Computed values

Q: What does DFT-PBEsol give for ordered Sc$_{0.5}$Ga$_{0.5}$N in P4/nmm, no. 129?
A: The calculated band gap is 0.33 eV.

Q: What does DSH give for ordered Ga$_{0.25}$Al$_{0.75}$P$_{0.5}$Sb$_{0.5}$ in P$\bar{4}$m2, no. 115?
A: The calculated band gap is 1.55 eV.

Q: What does DFT (r2SCAN) give for the Y-Cd-Cu compound YCdCu in I4mm, no. 107 (at the lattice parameters of YAgCu)?
A: The calculated band gap is 0.00 eV.

Task: estimate the hybrid DFT (HSE06) result for ZrNbTiN$_{3}$ (zirconium niobium titanium nitride) in P$\bar{3}$m1, no. 164.
Answer: calculated band gap 0.00 eV

Q: What does hybrid DFT (HSE06) give for CMoNNb in R3m, no. 160 (at 2.5 GPa)?
A: The calculated band gap is 0.00 eV.

Task: estimate the hybrid DFT (HSE06) result for ordered In$_{0.5}$Al$_{0.5}$MoO$_{4}$ in P$\bar{3}$m1, no. 164 (+0.5% equibiaxial strain in (0001)).
Answer: calculated band gap 4.08 eV

Q: What does hybrid DFT (HSE06) give for ZnLa$_{3}$O (zinc lanthanum oxide) in Pm$\bar{3}$m, no. 221?
A: The calculated band gap is 0.00 eV.

Task: estimate the HISS result for CuCdScS$_{3}$ (copper cadmium scandium sulfide) in Cm, no. 8.
Answer: calculated band gap 3.06 eV

Q: What does DFT-PBEsol give for the Ti-Pd-Al compound Ti$_{2}$PdAl$_{8}$ in P4/mmm, no. 123?
A: The calculated band gap is 0.00 eV.

Q: What does PBEsol+DMFT give for VOCl in C2/m?
A: The calculated band gap is 1.09 eV.
As measured, VOCl (Pmmn) has a band gap of 2.1 eV.

Q: What does DD-r²SCANH give for Rb$_{2}$YScSe$_{4}$ (rubidium yttrium scandium selenide) in P2/m, no. 10 (+2.4% strain applied along the [001] axis)?
A: The calculated band gap is 3.07 eV.

Q: What does B3PW91 give for Sr2CdO3 in I4/mmm (at 8 GPa)?
A: The calculated band gap is 3.44 eV.

Q: What does HISS give for As$_{3}$BGa$_{2}$ in Imm2, no. 44 (at the lattice parameters of Ga$_{2}$BP$_{3}$)?
A: The calculated band gap is 1.39 eV.

Q: What does sX-LDA give for ordered In$_{0.75}$Al$_{0.25}$As$_{0.75}$Sb$_{0.25}$ in Pmm2, no. 25 (remark: doubtful: the gap is so narrow that the bands may be crossed or inverted)?
A: The calculated band gap is 0.12 eV.

Task: estimate the r²SCAN+SOC result for the Mg-Hf-Ag compound MgHfAg$_{4}$ in Cmmm, no. 65 (at 3 GPa).
Answer: calculated band gap 0.00 eV

Task: estimate the hybrid DFT (HSE06) result for MgIn$_{2}$Se$_{4}$ (magnesium indium selenide) in I$\bar{4}$2m, no. 121 (biaxially strained by +1.6% in the (110) plane, cell otherwise fixed).
Answer: calculated band gap 1.91 eV

Q: What does DFT-PBEsol give for the Ti-Mo-Cu compound Ti$_{3}$Mo$_{2}$Cu in P4/mmm, no. 123?
A: The calculated band gap is 0.00 eV.

Task: estimate the DD-RSH-CAM result for BCl in P4$_{2}$/nmc, no. 137 (at 1.5 GPa).
Answer: calculated band gap 5.56 eV

Task: estimate the HLE17 result for SrHfNbVO8 in Cm.
Answer: calculated band gap 3.40 eV

Q: What does hybrid DFT (HSE06) give for SrBi$_{2}$ZrO$_{6}$ (strontium bismuth zirconium oxide) in R$\bar{3}$, no. 148?
A: The calculated band gap is 3.84 eV.

Task: estimate the DSH result for K$_{2}$CdThTe$_{4}$ (potassium cadmium thorium telluride) in P2/m, no. 10.
Answer: calculated band gap 1.89 eV

Task: estimate the HISS result for Sn2AsS in R-3m (-3.6% uniaxial strain along [11-20]).
Answer: calculated band gap 0.00 eV

Task: estimate the DD-RSH-CAM result for gamma-N (at 3 GPa).
Answer: calculated band gap 12.80 eV
Experimentally, N2 (Pa-3) has an optical gap of 8.5 eV (film, 6 K, VUV absorption).

Task: estimate the hybrid DFT (HSE06) result for MoP in Cmcm (on the lattice of CrP).
Answer: calculated band gap 0.00 eV
In the lab, unstrained MoP (P-6m2) shows a band gap of 0 eV (a metal, no gap).

Q: What does r²SCAN+rVV10 give for Ca3AlO in Pm-3m (on the lattice of Ca3InO)?
A: The calculated band gap is 0.00 eV.

Q: What does DFT (r2SCAN) give for Cu$_{2}$GeHgS$_{2}$Te$_{2}$ in Fmm2, no. 42 (-1.6% equibiaxial strain in (010))?
A: The calculated band gap is 0.00 eV.

Task: estimate the DFT (r2SCAN) result for GeC in P-6m2 (-1% biaxial strain in the (0001) plane).
Answer: calculated band gap 0.69 eV

Task: estimate the hybrid DFT (HSE06) result for the Sr-Pt-Ni compound Sr$_{2}$PtNi$_{3}$ in R$\bar{3}$m, no. 166.
Answer: calculated band gap 0.00 eV

Q: What does hybrid DFT (HSE06) give for MgGa$_{2}$Te$_{4}$ (magnesium gallium telluride) in I$\bar{4}$, no. 82?
A: The calculated band gap is 2.27 eV.

Task: estimate the PBE0+SOC result for ordered TlGaSe$_{1.5}$Te$_{0.5}$ in R3m, no. 160 (biaxially strained by +2.4% in the (0001) plane, cell otherwise fixed).
Answer: calculated band gap 0.72 eV

Task: estimate the PBEsol+U result for CsLiZnF6 in P312 (+4.5% shear strain between [11-20] and [1-100]).
Answer: calculated band gap 0.00 eV

Q: What does DFT (r2SCAN) give for LuTaSe4 in P2/c?
A: The calculated band gap is 0.76 eV.